Crystal & Symmetry & Case & Theory & Remark & Result & expt. \\
\hline
K$_{3}$LiCr$_{2}$O$_{8}$ & #164 & - & MACE-MPA-0 (machine-learned potential) & - & V/N 15.8 Å3/atom & - \\
HfSnSi$_{2}$O$_{8}$ & #3 & - & MACE-MPA-0+D3(BJ) (machine-learned potential) & - & Hill-averaged shear modulus G$_{H}$ 76.41 GPa; Hill Young's modulus E$_{H}$ 202.4 GPa; Poisson's ratio (Voigt–Reuss–Hill average) 0.324; longitudinal acoustic velocity (polycrystalline average) 6.988 km s⁻¹; transverse acoustic velocity v$_{T}$ in polycrystalline form 3.563 km s⁻¹; Debye characteristic temperature from elastic data 533.4 K & - \\
wurtzite AlN & P63mc & - & PET-MAD-S 1.6 (machine-learned potential) & doubtful: it includes the strain energy of another functional's geometry & E$_{f}$ -1.64 eV/atom & formation enthalpy -1.648 eV/atom (298.15 K) \\
Zn3Mn4O6F6 & I-43m & - & r²SCAN & - & magnetization M 0.84 Bohr magnetons per atom & - \\
TaMo & #65 & applied [100]–[010] shear of +3.6% & PET-MAD-S 1.6 (machine-learned potential) & - & E$_{strained}$ − E$_{unstrained}$ 3.467 meV atom⁻¹; shear stress 1.907 GPa & - \\
LiMg2 & P-3m1 & +2.25% uniaxial strain along [11-20] & GGA-PBE & - & density of states N(E) averaged over approximately E$_{F}$ ± 0.2 eV 0.406 states/eV per atom & - \\
SrCd$_{2}$As$_{2}$ & #164 & - & r²SCANh & - & calculated bandgap 1.24 eV & - \\
cubic BAs & #216 & biaxially strained by -1.6% in the (001) plane & RPBE & - & E$_{strained}$ − E$_{unstrained}$ 6.691 meV atom⁻¹; mean biaxial stress (tension positive) -4.678 GPa & - \\
K$_{5}$SnAs$_{3}$ & #14 & biaxially strained by +0.5% in the (001) plane & mBJ & doubtful & harmonic average of the effective mass of holes over crystal directions 1.167 m₀ & - \\
HfZrN$_{2}$ & #123 & - & WC & - & density of states N(E) averaged over approximately E$_{F}$ ± 0.2 eV 0.307 states/eV per atom; mean Fermi velocity ⟨v$_{F}$⟩ 10.13 10⁵ m/s & - \\
CoAgBr$_{2}$ & #160 & - & GGA-PBEsol & - & density of states N(E) averaged over approximately E$_{F}$ ± 0.2 eV 0.647 states/eV per atom; mean Fermi velocity ⟨v$_{F}$⟩ 1.612 10⁵ m/s; spin polarization ratio near the Fermi energy -96.75 %; largest on-site spin moment 1.800 μB & - \\
Li$_{2}$TaNbO$_{6}$ & #148 & - & vdW-DF & without LO-TO splitting & highest optical phonon frequency at Γ 851 1/cm & - \\
FeRuTe2Se2 & P2/m, monoclinic & +1.5% biaxial strain in the (100) plane & r²SCAN & doubtful; without LO-TO splitting & highest optical phonon frequency at Γ 285 1/cm & - \\
BaAl4 & I4/mmm & +1.5% biaxial strain in the (001) plane & r²SCAN & - & strain perpendicular to the (001) plane -0.850 % & - \\
Ga$_{4}$Al$_{3}$PAs$_{6}$ & #160 & - & PBE+D4 & - & V/N 22.5 Å3/atom & - \\
SnSiO$_{4}$ & #5 & biaxially strained by -1.5% in the (100) plane & HSE06@PBE & - & calculated bandgap 4.68 eV & - \\
BaSrTa$_{2}$O$_{6}$ & #38 & +0.8% uniaxial strain parallel to [100] & GGA-PBEsol & doubtful & DOS at the Fermi level 0.242 states/eV per atom & - \\
VCoSi & #62 & - & rVV10 & - & V/N 12.2 Å3/atom & volume 12.23 Å³/atom (293 K, diffraction) \\
HfTi$_{3}$O$_{8}$ & #8 & biaxially strained by -1.5% in the (100) plane & LAK & doubtful & harmonic average of the effective mass of holes over crystal directions 3.863 m₀ & - \\
Co$_{3}$Ni$_{2}$Ag & #164 & - & rSCAN & - & density of states N(E) averaged over approximately E$_{F}$ ± 0.2 eV 0.981 states/eV per atom; spin polarization ratio near the Fermi energy -72.15 %; largest on-site spin moment 2.018 μB & - \\
Si-XII & - & biaxially strained by -0.5% in the (0001) plane & GGA-PBEsol & - & V/N 17.6 Å3/atom & unstrained Si (Fd-3m): volume 20.02 Å³/atom (diffraction) \\
Cu$_{2}$FeH$_{6}$ & #225 & - & GGA-PBEsol & - & lowest q = 0 optical phonon frequency ν$_{opt}$ (minus sign if imaginary) -564.1 1/cm & - \\
WMoSe$_{4}$ & #187 & - & rev-vdW-DF2 & - & E$_{f}$ -0.62 eV/atom & - \\
K$_{2}$Ag$_{2}$SeTe & #99 & +1.6% uniaxial strain parallel to [001] & GGA-PBEsol & - & lowest q = 0 optical phonon frequency ν$_{opt}$ (minus sign if imaginary) 21.13 1/cm & - \\
Ga$_{2}$SeS & #187 & - & GLLB-SC & - & CBM effective mass 0.21 m₀ & - \\
MnFeBr$_{4}$ & - & 2D sheet, uniaxial strain of +4% in the sheet plane, transverse to the shortest primitive vector, no Poisson relaxation & RPBE & - & calculated bandgap 0.00 eV & - \\
In$_{7}$P$_{6}$As & #160 & biaxially strained by +0.8% in the (0001) plane & GGA-PBEsol & - & strain perpendicular to the (0001) plane -0.480 % & - \\
Cd2AsBr & - & isolated sheet & GGA-PBE & - & a-axis lattice constant 4.510 Å; mean distance to the closest neighbouring atom 2.670 Å; separation of the outermost nuclei along the surface normal 3.934 Å & - \\
Sb$_{2}$S$_{3}$ & #166 & - & PBE+D3(BJ) & - & Hill-averaged shear modulus G$_{H}$ 25.70 GPa; Hill Young's modulus E$_{H}$ 63.16 GPa; elastic modulus C$_{11}$ 101.7 GPa; elastic modulus C$_{12}$ 28.46 GPa; elastic modulus C$_{13}$ 20.76 GPa & - \\
Li$_{2}$TaSbO$_{6}$ & #83 & - & MACE-MPA-0 (machine-learned potential) & - & elastic modulus C$_{44}$ 76.85 GPa; Poisson's ratio (Voigt–Reuss–Hill average) 0.228; longitudinal acoustic velocity (polycrystalline average) 6.848 km s⁻¹; transverse acoustic velocity v$_{T}$ in polycrystalline form 4.064 km s⁻¹; Debye characteristic temperature from elastic data 591.6 K & - \\
WGe$_{2}$SiO$_{8}$ & #35 & - & r²SCAN & doubtful: it includes the strain energy of another functional's geometry & E$_{f}$ -1.99 eV/atom & - \\
BeGeCTe & #24 & biaxially strained by +1.5% in the (010) plane & GGA-PBEsol & - & V/N 16.8 Å3/atom & - \\